DFT results

compound	space group	system	method	result	expt.
La₃Au₃Sb₄	I-43d, cubic	-	evGW@r2SCAN	theoretical lowest direct band-gap energy E_dir 1.141 eV	smallest direct gap = 0.7 eV (polycrystal, optical reflectivity)
Cu₂CrSe₄	I-42m, tetragonal	-	HSE06	theoretical lowest direct band-gap energy E_dir 1.048 eV	-
MgAg₂SnS₄	P-42m, tetragonal	-	GW (G0W0 from r2SCAN)	theoretical lowest direct band-gap energy E_dir 1.776 eV	-
Pb3Ge5Se2Te6	Cm	+1% uniaxial strain along [100], other dimensions held	LDA	theoretical lowest direct band-gap energy E_dir 0.512 eV	-
Ga₂Al₃B₃N₈	P-6m2, hexagonal	-	rev-vdW-DF2	theoretical lowest direct band-gap energy E_dir 1.448 eV	-
ordered Ba₀.₅Sr₀.₅Ga₂O₄	P1, triclinic	same cell size and shape as BaSrAl₄O₈	HSE06	theoretical lowest direct band-gap energy E_dir 4.969 eV	-
Ba₂SH₂	I4/mmm, tetragonal	same cell size and shape as Ra₂SH₂	HSE06	theoretical lowest direct band-gap energy E_dir 3.215 eV; median of the optical transition energies 6.792 eV	-
chalcopyrite cadmium silicon phosphide	-	ε_biax = -0.75% in the (001) plane	HSE06	theoretical lowest direct band-gap energy E_dir 2.091 eV; direction-averaged hole mass mh (harmonic mean) 0.309 mₑ; strain energy per atom 0.825 meV per atom; mean in-plane normal stress in the tension-positive convention -0.837 GPa	unstrained CdSiP2 (chalcopyrite, I-42d): smallest direct gap = 2.75 eV (300 K, A, B, C transitions unresolved, electroreflectance), hole mass = 0.7 m_e
FeMoO4Cl	P4/nmm	-	vdW-DF-C09	theoretical lowest direct band-gap energy E_dir 0.953 eV	-
Rb₂CaHgF₆	Fm-3m, cubic	-	rMS-RPBEl	theoretical lowest direct band-gap energy E_dir 3.830 eV	-
Cs₂NiBi₂	Cmcm, orthorhombic	same cell size and shape as Cs₂PdBi₂	r2SCAN	theoretical lowest direct band-gap energy E_dir 0.541 eV	-
Pb₂CdSnSe₄	P3m1, trigonal	same cell size and shape as Pb₂CdZnSe₄	PBEsol	theoretical lowest direct band-gap energy E_dir 0.750 eV	-
C₅H₄N₂O₃S₂	P-1, triclinic	at 2 GPa	rVV10	theoretical lowest direct band-gap energy E_dir 2.128 eV	-
AuAlGeSe4	I-4	-	MS2	theoretical lowest direct band-gap energy E_dir 1.206 eV	-
Pb₂HfO₄	I4/mmm, tetragonal	at 12 GPa	GW (G0W0 from PBEsol)	theoretical lowest direct band-gap energy E_dir 2.437 eV	-
Mg₂ZnO₃	P-3m1, trigonal	-	WC	theoretical lowest direct band-gap energy E_dir 3.167 eV	-